Calculated properties

Task: estimate the PBEsol result for ε-TaN (space group No. 189).
Answer: volume per atom 11.2 Å3/atom
Experimentally, TaN (P-62m) has a volume of 11.34 Å³/atom (diffraction).

Q: What does PET-MAD-S 1.6 (machine-learned potential) give for tetragonal LaBaS2F (space group No. 129)?
A: The volume per atom is 26.0 Å3/atom.

Q: What does PBEsol give for tetragonal RhTa8 (space group No. 139)?
A: The volume per atom is 17.1 Å3/atom.

Q: What does MACE-MPA-0 (machine-learned potential) give for tetragonal ordered PbS0.25Te0.75 (space group No. 123)?
A: The volume per atom is 33.6 Å3/atom.

Q: What does SevenNet-l3i5 (machine-learned potential) give for Ni4GeSi3 (space group Pmn21)?
A: The volume per atom is 12.5 Å3/atom.

Task: estimate the r2SCAN result for tetragonal ZnCu2Br4 (space group No. 111).
Answer: volume per atom 25.3 Å3/atom

Q: What does MACE-MPA-0 (machine-learned potential) give for tetragonal RuRbCsCl4Br2 (space group No. 119)?
A: The volume per atom is 33.2 Å3/atom.

Q: What does HSE06 give for trigonal SnLiRbCl6 (space group No. 149)?
A: The volume per atom is 30.7 Å3/atom.

Q: What does r2SCAN give for tetragonal Pb3O4?
A: The volume per atom is 18.8 Å3/atom.
As measured, it has a volume of 18.20 Å³/atom (293 K, diffraction).

Q: What does r2SCAN give for CaRu2BSi2 (space group P4/mmm)?
A: The volume per atom is 14.9 Å3/atom.

Task: estimate the MACE-MPA-0 (machine-learned potential) result for orthorhombic NbTiO4 (space group No. 51).
Answer: volume per atom 18.5 Å3/atom

Task: estimate the MACE-MPA-0 (machine-learned potential) result for tetragonal AlTiZrSc (space group No. 129).
Answer: volume per atom 19.6 Å3/atom

Task: estimate the r2SCAN result for triclinic GaAl3S2Se4 (space group No. 1).
Answer: volume per atom 24.3 Å3/atom

Task: estimate the PET-OMat-S+D3(BJ) (machine-learned potential) result for Na3LiC4N4 (space group Pm) (remark: doubtful: it relaxed to a cell whose proportions differ from the given one's by over 8%).
Answer: volume per atom 21.3 Å3/atom

Q: What does r2SCAN give for cubic AlPtTa (space group No. 216)?
A: The volume per atom is 18.3 Å3/atom.

Q: What does r2SCAN give for orthorhombic ordered MnAl2.5Ga0.5 (space group No. 65)?
A: The volume per atom is 14.0 Å3/atom.

Task: estimate the r2SCAN+D4 result for triclinic AlAuClBr3 (space group No. 1).
Answer: volume per atom 31.5 Å3/atom

Task: estimate the PBEsol result for tetragonal AlAgSiTe4 (space group No. 82).
Answer: volume per atom 29.6 Å3/atom

Task: estimate the HSE06 result for orthorhombic WMgCa2N4 (space group No. 31).
Answer: volume per atom 15.4 Å3/atom

Q: What does MACE-MPA-0 (machine-learned potential) give for tetragonal PrB4 (space group No. 127)?
A: The volume per atom is 11.0 Å3/atom.

Task: estimate the PBEsol+D3 result for monoclinic Ba5Sb2O2 (space group No. 12).
Answer: volume per atom 32.2 Å3/atom

Task: estimate the HSE06 result for cubic Hg4Po3Te (space group No. 221).
Answer: volume per atom 29.7 Å3/atom

Task: estimate the r2SCAN result for tetragonal CoW4Ta5 (space group No. 123).
Answer: volume per atom 16.3 Å3/atom

Q: What does OFR2 give for orthorhombic Pt8Ba4As3P (space group No. 21)?
A: The volume per atom is 26.9 Å3/atom.

Q: What does EAM (force field) give for orthorhombic AlAgZr (space group No. 63) (remark: doubtful: it relaxed to a cell whose proportions differ from the given one's by over 8%)?
A: The volume per atom is 19.3 Å3/atom.

Q: What does PET-MAD-S 1.6 (machine-learned potential) give for hexagonal In3AuCa3Si2 (space group No. 189)?
A: The volume per atom is 23.1 Å3/atom.

Q: What does HSE06 give for orthorhombic Ga2Ti5ZrC2 (space group No. 38)?
A: The volume per atom is 14.5 Å3/atom.

Q: What does r2SCAN give for HfZr5VSb2 (space group Amm2)?
A: The volume per atom is 21.7 Å3/atom.

Q: What does PBEsol give for tetragonal ordered AgCl0.5Br0.5 (space group No. 122)?
A: The volume per atom is 27.2 Å3/atom.

Q: What does PET-OMat-S (machine-learned potential) give for orthorhombic Hf4Cu4Ge2Si2BiSb3 (space group No. 42)?
A: The volume per atom is 18.7 Å3/atom.

Task: estimate the HISS result for monoclinic CdSbTe2Cl (space group No. 12).
Answer: volume per atom 31.9 Å3/atom

Q: What does HSE12 give for Al9NiPt5 (space group R3)?
A: The volume per atom is 15.5 Å3/atom.